{"compound": "wurtzite BP", "system": "under 2 GPa", "method": "PBEsol on HSE06 bands + spin-orbit coupling", "c-axis hole mobility at 300 K [cm² V⁻¹ s⁻¹]": 1652, "measured": "BP (F-43m): hole mobility 500 cm²/(V s) (1e+18 carriers per cm³, 295 K)"}
{"compound": "wurtzite BeSe", "method": "PBEsol on HSE06 bands + spin-orbit coupling", "c-axis hole mobility at 300 K [cm² V⁻¹ s⁻¹]": 196.8}
{"compound": "BAlP2", "space_group": "P-4m2", "method": "PBEsol on HSE06 bands + spin-orbit coupling", "remark": "doubtful", "c-axis hole mobility at 300 K [cm² V⁻¹ s⁻¹]": 393.3}
{"compound": "InGaN2", "space_group": "P3m1", "method": "PBEsol on HSE06 bands + spin-orbit coupling", "remark": "doubtful", "c-axis hole mobility at 300 K [cm² V⁻¹ s⁻¹]": 33.37}